Calculated properties

When W2SSe3 [P3m1] (-1% uniaxial strain along [1-100]) is calculated with GW (G₀W₀@PBE), the calculated bandgap energy is 1.19 eV.
We ran LDA (VWN) on hexagonal Zr3AlC2 [P63/mmc] (using the Ta3AlC2 cell parameters) and found that its calculated bandgap energy is 0.00 eV.
When orthorhombic Pt3Zn3Sn2 [Pmm2] (biaxially strained by -2% in the (010) plane) is calculated with PBE, the calculated bandgap energy is 0.00 eV.
When tetragonal WReO6 [P4/mmm] (under an applied pressure of 6 GPa) is calculated with vdW-DF-cx, the calculated bandgap energy is 0.00 eV.
Experimentally, Si0.5Ge0.5 (alloy, amorphous) has an optical gap of 1.45 eV (film, hydrogenated a-Si,Ge:H, about 50 at.% Ge, glow discharge, Tauc plot). When rhombohedral ordered Si0.5Ge0.5 [R-3m] (biaxially strained by -1.5% in the (11-20) plane) is calculated with PBE0@PBE, the calculated bandgap energy is 1.38 eV.
When ScInSi2O7 [C2] is calculated with LAK, the calculated bandgap energy is 4.44 eV.
When tetragonal TiNb2CN2 [I4mm] (strained +4.5% in shear between [001] and [100]) is calculated with PBE, the calculated bandgap energy is 0.00 eV.
We ran PBEsol on tetragonal Ti3W2Al11 [P4mm] and found that its calculated bandgap energy is 0.00 eV.
In the lab, unstrained MnO (Fm-3m) shows a band gap of 3.6 eV (298 K). When rhombohedral MnO (manganous oxide) [R-3m] (biaxially strained by -3% in the (0001) plane) is calculated with PBE+U, the calculated bandgap energy is 1.90 eV.
Experiment gives W0.5Mo0.5Se2 (monolayer, P63/mmc) an optical gap of 1.65 eV (monolayer, 12 K, photoluminescence). We ran GFN1-xTB (tight binding) on orthorhombic ordered W0.5Mo0.5Se2 [Pmmn] (+1% [010] uniaxial strain, lateral dimensions fixed) and found that its calculated bandgap energy is 1.31 eV.
When monoclinic ordered ZnGa0.5Al1.5O4 [Cm] (+3% [010] uniaxial strain, lateral dimensions fixed) is calculated with LDA, the calculated bandgap energy is 2.11 eV.
When unstrained SnS2 (P-3m1) is measured, the band gap is 2.31 eV. When 2H-SnS2 [P-3m1] (+4.5% shear strain between [11-20] and [1-100]) is calculated with PBE0, the calculated bandgap energy is 2.43 eV.
We ran LAK on BaMoO3 [Pm-3m] (at 20 GPa) and found that its calculated bandgap energy is 0.00 eV.
As measured, unstrained TlTaS3 (Pnma) has an optical gap of 0.78 eV (at an unstated temperature). When orthorhombic TlTaS3 [Pnma] (under uniaxial strain of +2.25% in the [100] direction) is calculated with PBEsol, the calculated bandgap energy is 0.29 eV.
We ran r2SCAN on Al2Ge4O11 [P-1] (-1% uniaxial strain along [010]) and found that its calculated bandgap energy is 2.96 eV.
When unstrained CuGa0.5Al0.5O2 (alloy, R-3m) is measured, the band gap is 2.84 eV (optical absorption). We ran GW (G₀W₀@PBE) on trigonal ordered CuGa0.5Al0.5O2 [P-3m1] (biaxially strained by +2.4% in the (0001) plane) (remark: doubtful: the k-points may have missed a band edge, or a crossing of bands) and found that its calculated bandgap energy is 2.49 eV.